Calculated properties

Q: What does r2SCAN+U give for HgFeF6 (P-1)?
A: The theoretical band gap is 0.92 eV.

Q: What does r2SCAN+rVV10 give for orthorhombic Ba2Bi2Mg (Cmc21)?
A: The theoretical band gap is 0.85 eV.

Task: estimate the r²SCAN result for orthorhombic PdRhSn2 (Pmc21).
Answer: theoretical band gap 0.00 eV

Q: What does HSE give for rhombohedral AsBaEuI (R3m)?
A: The theoretical band gap is 1.22 eV.

Q: What does r2SCAN+U+rVV10 give for monoclinic Cl6V2Zn (C2/m)?
A: The theoretical band gap is 3.07 eV.

Q: What does HSE give for RbKPdH2 (I4mm)?
A: The theoretical band gap is 1.64 eV.

Q: What does HSE give for BaSn2Te4 (I422)?
A: The theoretical band gap is 0.00 eV.

Q: What does HSE give for trigonal AgMo2O8Rh (P-3m1)?
A: The theoretical band gap is 3.28 eV.

Q: What does r²SCAN give for orthorhombic Ni2SnTm6 (Immm) (remark: 4f levels left out)?
A: The theoretical band gap is 0.00 eV.

Measurements on AsS (P21/c) find a band gap of 2.4 eV (single crystal, photoconductivity threshold).
Task: estimate the HSE result for orthorhombic AsS (arsenic monosulfide) (P212121).
Answer: theoretical band gap 2.43 eV

Task: estimate the HSE result for monoclinic Cl5CoCsPb (C2/c).
Answer: theoretical band gap 3.99 eV

Q: What does HSE give for cubic C6Cs2FeN6Zn (Fm-3m)?
A: The theoretical band gap is 5.95 eV.

Task: estimate the HSE result for orthorhombic Br5CsRb2Sr (Immm).
Answer: theoretical band gap 5.00 eV

Task: estimate the HSE result for trigonal AlF6InMn (P312).
Answer: theoretical band gap 4.84 eV

Task: estimate the r²SCAN result for hexagonal CsK2O6 (P6/mmm).
Answer: theoretical band gap 0.25 eV

Q: What does r2SCAN+rVV10 give for triclinic C22H15NOS (P-1)?
A: The theoretical band gap is 2.08 eV.

Measurements on Hg3Rb2S8Sn2 (monoclinic) find a band gap of 2.4 eV.
Task: estimate the r2SCAN+rVV10 result for monoclinic Hg3Rb2S8Sn2 (P21/c).
Answer: theoretical band gap 2.09 eV

Task: estimate the HSE result for monoclinic Cl6CsMn2Tl (C2/c).
Answer: theoretical band gap 4.88 eV

Q: What does HSE give for monoclinic Cs2UO2Cl4 (dicesium uranyl tetrachloride) (C2/m)?
A: The theoretical band gap is 4.17 eV.

Task: estimate the HSE result for monoclinic C6HfZr5 (C2/m).
Answer: theoretical band gap 0.00 eV

Q: What does r²SCAN give for orthorhombic CoPu2RbS4 (Cmcm)?
A: The theoretical band gap is 0.00 eV.

Q: What does HSE give for monoclinic Br8Ca2PbSr (P2/m)?
A: The theoretical band gap is 4.68 eV.

Task: estimate the HSE result for orthorhombic NbO9RbS2 (Pnma).
Answer: theoretical band gap 4.63 eV

Q: What does HSE give for Eu2NI (R-3m)?
A: The theoretical band gap is 0.76 eV.

Task: estimate the HSE result for rhombohedral Ba2ClP (R-3m).
Answer: theoretical band gap 1.83 eV

Task: estimate the HSE result for NbMoTe4 (C2/m).
Answer: theoretical band gap 0.00 eV

Q: What does HSE give for monoclinic CaLaMnMoO6 (Pc)?
A: The theoretical band gap is 1.89 eV.

Q: What does r2SCAN+U give for monoclinic B2K3O6Pu (C2/m)?
A: The theoretical band gap is 1.90 eV.

Task: estimate the HSE result for C15H9ClO (P21).
Answer: theoretical band gap 2.46 eV

Q: What does r²SCAN give for Ti3W3B4 (Amm2)?
A: The theoretical band gap is 0.00 eV.

Q: What does HSE give for hexagonal Ca2GeNi3 (P63/mmc)?
A: The theoretical band gap is 0.00 eV.

Q: What does HSE give for SrRuTaO6 (P312)?
A: The theoretical band gap is 2.87 eV.